Computed values

* monoclinic S3 Sb6 Se2 Te4 in No. 8, at 4.5 GPa: r²SCAN+D3(BJ) (remark: without LO-TO splitting) top optical phonon 261 cm-1
* Hf4NiCu in P4/mmm: SevenNet-0 (machine-learned potential) elastic constant C44 22.43 GPa, Poisson's ratio (Hill average) 0.412, longitudinal speed of sound in a polycrystal 3.476 km/s, transverse speed of sound in a polycrystal 1.342 km/s, elastic Debye temperature 171.2 K
* hexagonal La1 Nb1 Si3 in No. 194: GGA-PBEsol elastic constant C33 219.3 GPa, elastic constant C44 81.15 GPa, Poisson's ratio (Hill average) 0.226, longitudinal speed of sound in a polycrystal 6.528 km/s, transverse speed of sound in a polycrystal 3.885 km/s, elastic Debye temperature 480.0 K
* tetragonal As1 Ga1 in No. 136, +1.2% biaxial strain in the (001) plane: HSE06 hybrid DFT calculated smallest direct gap 1.229 eV, energy relative to the unstrained cell 2.845 meV/atom, mean in-plane stress, positive in tension 1.550 GPa; vs experiment: unstrained As1 Ga1 (F-43m): band gap 1.42 eV (300 K, bulk)
* CsBaIrH6 in F-43m: HSE06 hybrid DFT (remark: doubtful) hole mass (harmonic mean over directions) 8.518 m_e
* rocksalt ZrN in No. 225, +1.5% biaxial strain in the (111) plane: TM density of states within about 0.2 eV of the Fermi level 0.336 states/eV per atom, mean Fermi velocity 9.886 10⁵ m/s, Drude plasma energy (mean over directions) 8.586 eV, Drude plasma energy (in the basal plane) 8.575 eV, Drude plasma energy (along c) 8.608 eV, resistivity times mean free path, ρλ (mean over directions) 6.823 10⁻¹⁶ Ω m²; vs experiment: ZrN (Fm-3m): plasma energy 7.35 eV (film, 295 K, Drude-Lorentz fit to published optical spectra), plasma energy 7.66 eV (film, 295 K, Drude-Lorentz fit to published optical spectra), plasma energy 8.08 eV (film, Drude-Lorentz fit to a published dielectric function)
* LiTaRuPb in F-43m: PET-MAD-S 1.6+D3(BJ) (machine-learned potential) (remark: without LO-TO splitting) top optical phonon 398 cm-1
* trigonal Ag2 Al1 Ga1 O4 in No. 164: r2SCAN meta-GGA lowest optical phonon at the zone centre (negative if imaginary) 56.16 cm⁻¹, mean lattice thermal conductivity at 300 K 27.97 W/(m K), lattice thermal conductivity across the c axis at 300 K 28.72 W/(m K), lattice thermal conductivity along the c axis at 300 K 26.46 W/(m K), mean lattice thermal conductivity at 300 K with a single isotope of each element 28.41 W/(m K)
* LaAuSO2 in P21, -3.6% biaxial strain in the (001) plane, other dimensions held: HSE06 hybrid DFT lowest optical phonon at the zone centre (negative if imaginary) 43.42 cm⁻¹
* tetragonal Cd4 Hg1 S5 in No. 119: DFT-LDA energy of formation -0.64 eV/atom
* Cr5S4 in I4/m: r²SCAN+rVV10 (remark: not the ground state) net moment 2.21 μB/atom
* tetragonal Mn1 Nb1 Pt2 in No. 139: AM05 (remark: not the ground state) net moment 0.72 μB/atom
* cuprite Cu₂O: HSE06 hybrid DFT volume 13.1 Å³/atom; vs experiment: volume 12.96 Å³/atom (diffraction)
* orthorhombic S8 Sn1 Ta2 V1 in No. 25: r²SCAN+rVV10 density of states within about 0.4 eV of the Fermi level 0.306 states/eV per atom, spin polarisation near the Fermi level -18.57 %, largest spin moment on one atom 1.480 μB
* hexagonal Ge1 Rh1 Ti1 in No. 194: GGA-PBEsol energy of formation -0.79 eV/atom
* monoclinic Ca2 H1 N2 in No. 15, on the lattice of Ba2N2H: r2SCAN meta-GGA mean distance to the nearest neighbour 1.994 Å, mean distance from the Ca site to its 8 nearest neighbours 2.800 Å
* MgAgInSn in Cm: MACE-MPA-0 (machine-learned potential) volume 25.0 Å³/atom
* trigonal S1 Se1 Sn1 in No. 156: rVV10 lowest optical phonon at the zone centre (negative if imaginary) 21.18 cm⁻¹
* tetragonal Cl5 Cs4 Tl1 in No. 79, -1.2% uniaxial strain along [100]: HSE06 hybrid DFT calculated band gap 5.22 eV
* hexagonal Ag1 Al2 Cu1 O4 in No. 187, -3.6% biaxial strain in the (0001) plane: TASK calculated smallest direct gap 2.409 eV
* rhombohedral Cu1 Mg1 Sr1 Zn1 in No. 160: r2SCAN meta-GGA volume 24.2 Å³/atom
* tetragonal Ga1 Ru2 Sc3 in No. 123: HISS calculated band gap 0.00 eV
* Sc2YAl2N5 in R3m: r2SCAN meta-GGA energy of formation -1.68 eV/atom
* trigonal Ge7 Si1 Sn4 in No. 156: r2SCAN meta-GGA volume 26.5 Å³/atom